First-principles data

ordered Si0.5Ge0.5 in P-6m2, hexagonal by DFT-LDA → atomic volume 20.6 Å³ per atom
C14 YOs2 in P63/mmc by AM05 → N(E) within ~0.4 eV of EF 0.934 states/eV per atom
F6Li2Mo in P4_2/mnm, tetragonal by PBEsol0 → calculated band-gap energy 2.90 eV
ordered CdSe0.5Te0.5 in P-4m2, tetragonal by DFT (PBEsol) → Voigt–Reuss–Hill shear modulus 14.50 GPa, VRH-averaged elastic modulus E 39.40 GPa, ΔE (vs. P3m1 phase) -6.07 meV atom⁻¹, Poisson's ratio from the Hill-averaged bulk and shear moduli 0.358, polycrystalline longitudinal elastic wave velocity vl 3.379 km s⁻¹
ordered Ge0.5Sn0.5S0.5Se0.5 in R3m, rhombohedral, P = 4 GPa by HSEsol (remark: doubtful: the step to a band edge, which was taken from another method's bands, may not hold here) → calculated band-gap energy 0.26 eV
Cd2MgO6Te in Fm-3m, cubic by DFT (PBE) → atomic volume 12.2 Å³ per atom
alpha-NiS in P6_3/mmc, hexagonal by DFT-LDA → lowest ω_opt(Γ) (< 0 if imaginary) 101.5 cm⁻¹
AlHf3N in Cmcm, orthorhombic, +2.25% biaxial strain parallel to (001) by PET-OMat-S (machine-learned potential) → atomic volume 17.3 Å³ per atom
α-CuInSe2, -1.5% biaxial strain parallel to (001) by PET-OMat-S+D3(BJ) (machine-learned potential) (remark: without LO-TO splitting) → top zone-centre optical mode 218 cm⁻¹; vs experiment: unstrained CuInSe2 (I-42d): highest zone-centre phonon = 212 cm⁻¹ (unpolarised far-infrared reflectivity)
NaCl-type OV by r²SCAN+rVV10 (remark: doubtful: the cell is unstable against strain in DFT) → stiffness matrix element C11 591.5 GPa, stiffness matrix element C12 112.6 GPa, stiffness matrix element C44 -102.5 GPa
fcc Ge by GFN1-xTB (tight binding) → stiffness matrix element C11 58.61 GPa, stiffness matrix element C12 121.0 GPa, stiffness matrix element C44 -19.82 GPa
GaInN5Y3 in R3m, rhombohedral by r²SCAN+rVV10 → mh* (harmonic average over directions) 0.676 m₀